{"formula": "rutile O2Sn", "sg": "P4_2/mnm, No. 136", "case": "P = 6 GPa", "xc": "rigid-ion Morse (force field)", "V/N [Å^3/atom]": 11.7, "experimental value": "O2Sn (P42/mnm) at ambient pressure: volume 11.92 Å³/atom (diffraction)"}
{"formula": "CSiW2", "sg": "P-6m2, No. 187", "xc": "PET-MAD-S 1.6 (machine-learned potential)", "V/N [Å^3/atom]": 12.5}